Computed values

Rb2CuF5 (P4/mmm, tetragonal) | r²SCAN (remark: not the ground state; without LO-TO splitting) | highest zone-center phonon frequency 503 cm⁻¹
O1-NiO2 (P-3m1, trigonal), under +1.5% shear between [11-20] and [0001] | rVV10 (remark: doubtful: it relaxed to a cell whose proportions differ from the given one's by over 8%) | computed band gap 0.70 eV
ordered Ga0.2Al0.8N (I-4, tetragonal), at p = 2.5 GPa | PET-MAD-S 1.6 (machine-learned potential) | mean lattice thermal conductivity at 300 K 101.9 W/(m K) | lattice thermal conductivity across the c axis at 300 K 105.7 W/(m K) | lattice thermal conductivity along the c axis at 300 K 94.33 W/(m K) | mean lattice thermal conductivity at 300 K with a single isotope of each element 105.9 W/(m K)
Hf2TiTe6 (P-3m1, trigonal), (0001) biaxial strain, ε = -2% | r²SCAN-L | density of states within about 0.2 eV of the Fermi level 0.328 states/eV per atom
CuCo5 (P-62m, hexagonal) | GGA-PBEsol | net magnetic moment 1.33 μB per atom
ScInAuAl (Pmmm, orthorhombic) | TM | formation energy -0.48 eV per atom
Pd4Zn2GaSn (P4/mmm, tetragonal) | GGA-PBEsol | bulk modulus 158 GPa
CuAgCdGeTe4 (I-4) | rev-vdW-DF2 | volume 30.6 Å³ per atom
FeF4 (Cmmm, orthorhombic) | rVV10 (remark: not the ground state) | density 3.454 g/cm³ | mean distance to the nearest neighbour 1.825 Å | lattice constant a 5.972 Å | lattice constant b 6.931 Å | lattice constant c 3.062 Å | mean distance from the F site to its first shell of neighbours 1.890 Å
TiTe3 (P21/m) | vdW-DF3-opt1 | volume 26.6 Å³ per atom
rock-salt CdS (Fm-3m) | PET-MAD-S 1.6+D3(BJ) (machine-learned potential) | volume 19.8 Å³ per atom [experiment: CdS (F-43m): volume = 24.81 Å³/atom (diffraction)]
ZrMo2O8 (C2/m, monoclinic), under +1.12% shear between [100] and [010] | DD-r²SCANH | computed band gap 5.36 eV